Calculated properties

When antifluorite Li2Se is calculated with PBEsol, the atomic volume is 17.5 A^3/atom. In experiments on it, the volume is 18.05 Å³/atom (diffraction).
When Eu3S4 [No. 220] is calculated with PBE, the atomic volume is 22.5 A^3/atom. As measured, Eu3S4 (I-43d) has a volume of 20.52 Å³/atom (diffraction).
When diaspore (AlO(OH)) [Pnma] is calculated with SCAN, the atomic volume is 7.3 A^3/atom. As measured, AlO(OH) (Pnma) has a volume of 7.38 Å³/atom (diffraction).
We ran PBEsol on kesterite Cu2ZnGeS4 [No. 82] and found that its atomic volume is 18.2 A^3/atom.
When FeB-type YNi [No. 62] is calculated with r2SCAN, the atomic volume is 20.1 A^3/atom. Experiment gives it a volume of 20.34 Å³/atom (diffraction).
When Tl4Nb2S11 [No. 2] is calculated with PBE+D3 (remark: D3 may have made this false), the atomic volume is 26.3 A^3/atom. Measurements on it find a volume of 25.44 Å³/atom (diffraction).
We ran HSE06+D3 on RuIn3 [No. 136] and found that its atomic volume is 21.4 A^3/atom.
We ran PBE0 on ScAu [Pm-3m] and found that its atomic volume is 19.5 A^3/atom. Experimentally, ScAu (Pm-3m) has a volume of 19.14 Å³/atom (diffraction).
When sigma-phase Ta2Al is calculated with revTPSS, the atomic volume is 16.7 A^3/atom.
We ran HSE06 on MgO [Fm-3m] and found that its atomic volume is 9.3 A^3/atom. Experimentally, it has a volume of 9.35 Å³/atom (300 K, diffraction).
We ran PBEsol on Ag2WO4 [No. 34] and found that its atomic volume is 13.3 A^3/atom.
We ran optB88-vdW on FeGa3 [No. 136] and found that its atomic volume is 16.1 A^3/atom. In experiments on it, the volume is 16.12 Å³/atom (diffraction).
When BiMn2O5 [Pbam] is calculated with vdW-DF-cx, the atomic volume is 11.4 A^3/atom. In experiments on it, the volume is 11.59 Å³/atom (diffraction).
We ran PBEsol on K3SmAs2S8 [C2/c] and found that its atomic volume is 27.4 A^3/atom. Experiment gives it a volume of 27.49 Å³/atom (220 K, diffraction).
When pyrite-type OsSe2 is calculated with optB86b-vdW, the atomic volume is 17.9 A^3/atom. Experimentally, it has a volume of 17.52 Å³/atom (diffraction).
When antifluorite Rb2O [Fm-3m] is calculated with PET-OMATPES (a learned potential that was trained on r2SCAN), at its own relaxed structure and not DFT's, the atomic volume is 25.6 A^3/atom. When it is measured, the volume is 25.52 Å³/atom (diffraction).
We ran BLYP on fluorite-type LuH2 [Fm-3m] and found that its atomic volume is 10.8 A^3/atom. In the lab, it shows a volume of 10.62 Å³/atom (diffraction).
When Fe2CoGa [F-43m] is calculated with HSE06, the atomic volume is 12.9 A^3/atom. In the lab, Fe2CoGa (Fm-3m) shows a volume of 11.99 Å³/atom (diffraction).
When Fe2MnGa [No. 225] is calculated with vdW-DF3-opt2, the atomic volume is 11.2 A^3/atom.
When TiRh [No. 123] is calculated with BLYP, the atomic volume is 15.6 A^3/atom. When it is measured, the volume is 14.95 Å³/atom (diffraction).
When EuSe2 [No. 140] is calculated with optB86b-vdW, the atomic volume is 25.3 A^3/atom.
We ran HSEsol on alpha-Ag3VO4 and found that its atomic volume is 14.3 A^3/atom. Experimentally, it has a volume of 14.58 Å³/atom (100 K, diffraction).
We ran HSE06+D3 on Ba3MgTa2O9 [No. 164] and found that its atomic volume is 13.3 A^3/atom. As measured, it has a volume of 13.65 Å³/atom (diffraction).
We ran LAK on rock-salt KCl and found that its atomic volume is 30.1 A^3/atom. In the lab, it shows a volume of 30.94 Å³/atom (diffraction).
We ran rev-vdW-DF2 on V2AlC MAX phase and found that its atomic volume is 11.9 A^3/atom.
We ran B3LYP on CoGa2O4 [No. 74] and found that its atomic volume is 10.5 A^3/atom.
When BaNd2ZnO5 [No. 140] is calculated with PBE, the atomic volume is 15.1 A^3/atom. As measured, it has a volume of 14.72 Å³/atom (diffraction).
When chalcopyrite MgSiP2 [No. 122] is calculated with PBE+D3, the atomic volume is 20.4 A^3/atom. As measured, MgSiP2 (I-42d) has a volume of 20.65 Å³/atom (diffraction).
When B31 NiSi is calculated with LAK, the atomic volume is 12.2 A^3/atom. Experimentally, it has a volume of 12.15 Å³/atom (diffraction).
We ran r2SCAN-L on Cs3Nb2AsSe11 [No. 9] and found that its atomic volume is 32.7 A^3/atom. In experiments on Cs3Nb2AsSe11 (Cc), the volume is 31.08 Å³/atom (diffraction).
When CaC2-type LuC2 [No. 139] is calculated with RPBE, the atomic volume is 13.2 A^3/atom.
We ran BEEF-vdW on BeAl2O4 [No. 62] and found that its atomic volume is 8.4 A^3/atom. Measurements on BeAl2O4 (Pnma) find a volume of 8.14 Å³/atom (diffraction).